Compound; Space group; System; Functional; Remark; Result; lab value
Mg4RuCu3; P4/mmm; -; PBEsol; -; volume per atom 15.0 A^3/atom; -
Li4CoN2; Immm; -; PET-OMat-S (machine-learned potential); -; volume per atom 12.1 A^3/atom; -
Mn5SeTe4; I-4m2; -; HSE06; not the ground state; formation energy per atom -0.76 eV per atom; -
Mn2Fe3Co2; Cm; -; HSE06; doubtful: it includes the strain energy of another functional's geometry; formation energy per atom 0.24 eV per atom; -
C24H18N6; P-1; -; HSE06+D3; -; "a 6.908 Å; cell parameter along the b axis 8.559 Å; unit cell dimension c 9.521 Å; density 1.357 g/cm^3; mean nearest-neighbour distance 1.153 Å; distance from hydrogen to the closest atom in its first coordination shell 1.019 Å"; a = 6.899, b = 8.655, c = 9.67 Å (single crystal, 298 K, single-crystal X-ray diffraction, on the paper's own axes)
Rb4K8SbAsBi2; Imm2; pressure: 2 GPa; PBE0; -; calculated energy band gap 1.21 eV; -
C34H20F4O2; P-1; pressure: 6 GPa; mBEEF; -; calculated energy band gap 1.05 eV; -
Cu2GeSn3O6; Cm; -; HSE06; -; volume per atom 16.0 A^3/atom; -
KAgO2; Pmmm; -; AM05; -; me* 0.73 m_0; -
SnO; Pnma; same cell size and shape as PbO; HSE06; -; calculated energy band gap 1.95 eV; unstrained SnO (P4/nmm): band gap 0.7 eV
BaTiO3; Amm2; +1.8% shear strain between [001] and [010]; r2SCAN; -; calculated energy band gap 2.56 eV; unstrained BaTiO3 (tetragonal, P4mm): band gap 3.2 eV (approximate)
K2Li2SrP2; R-3m; under biaxial strain of -2% in the (0001) plane; PET-MAD-S 1.6 (machine-learned potential); -; volume per atom 30.7 A^3/atom; -
Pt2Cu3; I4/mmm; -; PBEsol; -; formation energy per atom -0.11 eV per atom; -
CH6BF4N3; R3m; -; HSE06+D3; -; frequency of the lowest Γ-point optical mode (negative values denote imaginary frequencies) 71.69 1/cm; -
TaSe2; R-3m; under biaxial strain of -0.8% in the (0001) plane; OFR2; -; "density of states N(E) averaged over approximately EF ± 0.2 eV 0.538 states/eV per atom; Fermi velocity averaged over the Fermi surface 4.950 10⁵ m/s"; -
InAl3STe5; Cm; same cell size and shape as InSb3STe5; r²SCAN+rVV10; doubtful: a control may not isolate what it is meant to, or may not be quite as described; K0 15 GPa; -
Lu2TaNbO8; P2; -; optB88-vdW; doubtful: it includes the strain energy of another functional's geometry; formation energy per atom -3.46 eV per atom; -
Pd5Cu4Ge2Sb; P3m1; -; PET-OMat-S (machine-learned potential); -; formation energy per atom -0.22 eV per atom; -
InAl11O17; P63/mmc; under biaxial strain of -1% in the (10-10) plane; r2SCAN; -; "unit cell dimension c 22.63 Å; density 3.713 g/cm^3; mean nearest-neighbour distance 1.822 Å; distance from aluminum to the closest atom in its first coordination shell 1.692 Å; d_max from Al to its first coordination shell 2.046 Å; out-of-plane strain normal to (10-10) 0.615 %"; "unstrained InAl11O17 (beta alumina, P63/mmc): a = 5.599, c = 22.9 Å (ideal formula; beta alumina normally has excess cation)"
GaNbO4; C2/m; +1.5% biaxial strain in the (001) plane; PBEsol; -; volume per atom 12.7 A^3/atom; unstrained GaNbO4 (C2): volume 12.59 Å³/atom (diffraction)
Al6BAs7; R3m; -; evGW0@r²SCAN; -; calculated energy band gap 1.31 eV; -
Ga5N3Sb2; R3m; -; PET-OMAD-S (machine-learned potential); without LO-TO splitting; highest optical phonon frequency at Γ 657 1/cm; -
AuNi5; C2/m; at 16 GPa; PBEsol; -; "density of states N(E) averaged over approximately EF ± 0.2 eV 1.559 states/eV per atom; spin polarization near the Fermi level -76.96 %; highest spin magnetic moment among all atomic sites 0.666 Bohr magnetons"; -
Zr2Co6B; Fm-3m; -; SevenNet-0 (machine-learned potential); -; K0 170 GPa; -
CuScSeTe; R3m; -; PET-OMat-S (machine-learned potential); -; frequency of the lowest Γ-point optical mode (negative values denote imaginary frequencies) 23.74 1/cm; -
Hf4GaGeC2; P-6m2; -; rSCAN; doubtful: it includes the strain energy of another functional's geometry; formation energy per atom -0.93 eV per atom; -
Ca4HgTe4S; Immm; -; PBEsol; -; volume per atom 29.1 A^3/atom; -
Ag3TlHfS4; P-43m; -; r2SCAN; -; me* 0.54 m_0; -
B4PNSb2; Pmm2; -; TM; -; density of states N(E) averaged over approximately EF ± 0.2 eV 0.075 states/eV per atom; -
Cd4CuO5; I4/m; -; SCAN+rVV10; -; calculated energy band gap 0.00 eV; -
Sr2CdZnO2Se2; P3m1; on the lattice of Sr2CdZnO2S2; MACE-MPA-0 (machine-learned potential); -; "elastic stiffness c44 30.27 GPa; Poisson's ratio νH in the Hill approximation 0.347; longitudinal wave velocity of the polycrystalline aggregate 4.567 km s⁻¹; S-wave velocity of the polycrystalline material 2.211 km s⁻¹; θD^el 269.1 K"; -
C26H16O2; P21/c; pressure: 0.5 GPa; HSE06+D3; -; calculated energy band gap 2.57 eV; -